First-principles data

1. MoRuCo2 (space group P4/mmm), on the lattice of TaRuCo2: DFT-PBEsol net magnetic moment 0.00 μB per atom
2. wurtzite ZnO (space group P63mc), +3.6% biaxial strain in the (0001) plane: rigid-ion Morse (force field) energy relative to the unstrained cell 12.68 meV/atom, mean in-plane stress, positive in tension 2.216 GPa
3. rhombohedral potassium niobium oxide (space group R3m), -0.75% biaxial strain in the (0001) plane: DFT-PBE (remark: doubtful) hole mass (harmonic mean over directions) 1.520 m_e
4. W (wolfram), -1% biaxial strain in the (001) plane: DFT (LDA) density of states within about 0.2 eV of the Fermi level 0.470 states/eV per atom, mean Fermi velocity 8.400 10⁵ m/s, Drude plasma energy (mean over directions) 8.109 eV, Drude plasma energy (in the basal plane) 8.144 eV, Drude plasma energy (along c) 8.038 eV, resistivity times mean free path, ρλ (mean over directions) 7.404 10⁻¹⁶ Ω m² [experiment: W (Im-3m): product of resistivity and mean free path 10.1 10⁻¹⁶ Ω m² (film, by Fuchs' model, Fuchs-Sondheimer fit of resistivity against thickness); unstrained W (Im-3m): plasma energy 6.41 eV (Drude fit by eye to infrared optical constants), plasma energy 6.4 eV]